HSE06@PBE gives a two-dimensional crystal of monoclinic Bi₃SbTe₆ in Pm (1-layer-thick film) an ionization potential (IP) of 5.46 eV.

DFT (PBE) predicts that a two-dimensional crystal of MnBiSbTe₄ has an ionization potential (IP) of 4.44 eV.

HSEsol predicts that the (11-20) rhombohedral ScTlSe₂ surface in R-3m (7.8 Å thick) has an ionization potential (IP) of 5.16 eV.

HSE06@PBE gives the (110) chalcopyrite ZnSnP₂ surface in I-42d (6.0 Å thick) an ionization potential (IP) of 5.61 eV. As measured, ZnSnP2 (I-42d) has an ionisation energy of 5.2 eV.

DFT (PBEsol) predicts that the (110) surface of zinc-blende ZnSe in F-43m (6.0 Å film) has an ionization potential (IP) of 5.67 eV. Experimentally, it has an ionisation energy of 6.82 eV ((110) face).

WC predicts that the (11-20) trigonal GeSi₅ surface in P3m1 (7.8 Å layer with hydrogen surface passivation) has an ionization potential (IP) of 4.65 eV.

DFT (PBEsol) predicts that the (100) θ-Al₂O₃ surface (5.7 Å thick) has an ionization potential (IP) of 7.03 eV.

DFT (r2SCAN) predicts that a sheet of MoSSe in P63mc (3 layers) (remark: doubtful) has an ionization potential (IP) of 3.98 eV.

PBE0@PBE gives the (11-20) rhombohedral ZnSiN₂ surface in R3m (9.3 Å thick) an ionization potential (IP) of 6.80 eV.

rev-vdW-DF2 gives a two-dimensional crystal of 2H-MoTe₂ in P6₃/mmc (thickness of 2 layers) an ionization potential (IP) of 4.93 eV. Experiment gives MoTe2 (P63/mmc) an ionisation energy of 4.9 eV ((0001) face, photoemission).

HSE06@PBE gives the (110) cubic RbAu surface in Pm-3m (8.9 Å thick) an ionization potential (IP) of 3.92 eV.

DFT (LDA) gives the (010) orthorhombic InGaAlAs₃ surface in Imm2 (4.2 Å thick) an ionization potential (IP) of 5.39 eV.

optB88-vdW gives a two-dimensional crystal of SnGeHf₂O₆ (remark: doubtful) an ionization potential (IP) of 5.95 eV.

HSE06@PBE predicts that the (010) orthorhombic AgAlO₂ surface in Pna2₁ (6.9 Å thick) has an ionization potential (IP) of 7.10 eV.

DFT (r2SCAN) gives the (100) monoclinic HfVO₄ surface in P2₁ (4.8 Å thick) an ionization potential (IP) of 5.72 eV.

DFT (PBE) predicts that the (001) surface of MgO in Fm-3m (12.8 Å film) has an ionization potential (IP) of 5.23 eV. In the lab, MgO (Fm-3m) shows an ionisation energy of 6.7 eV (MIES).

PBEsol+D3(BJ) predicts that the (10-10) AlN surface (8.1 Å thick) has an ionization potential (IP) of 5.72 eV. In experiments on AlN (P63mc), the ionisation energy is 9.5 eV (air-exposed epitaxial film, unchanged after sputter and anneal, synchrotron ARUPS).

DFT (PBE) gives the (11-20) trigonal ordered Si₀.₅Ge₀.₅ surface in P3m1 (4.0 Å layer with hydrogen surface passivation) an ionization potential (IP) of 5.04 eV.

DFT (PBE) gives a slab model of the (100) surface of SrCdGeTe₄ (thickness: approx. 13 Å, indexing: ordered cell, substitution: Se for outermost Te) an ionization potential (IP) of 5.39 eV.

DFT (PBEsol) predicts that the (001) orthorhombic HfO₂ surface in Pbca (5.1 Å thick) has an ionization potential (IP) of 7.03 eV.

DFT (r2SCAN) gives the (11-20) rhombohedral ordered Mg₀.₅Hg₀.₅Te surface in R3m (9.2 Å thick) an ionization potential (IP) of 5.61 eV.

PBE+D3(BJ) gives a two-dimensional crystal of rhombohedral MoS₂ (thickness of 2 layers) (remark: doubtful) an ionization potential (IP) of 5.43 eV. When MoS2 (2H monolayer, P63/mmc) is measured, the ionisation energy is 6.02 eV (monolayer, UPS).

HSE03 gives a two-dimensional crystal of SnSi₃H (Cl-terminated in place of the outermost H) an ionization potential (IP) of 6.15 eV.

HSEsol gives the (110) surface of cubic BaCl2 in Fm-3m (10.3 Å film) an ionization potential (IP) of 7.22 eV.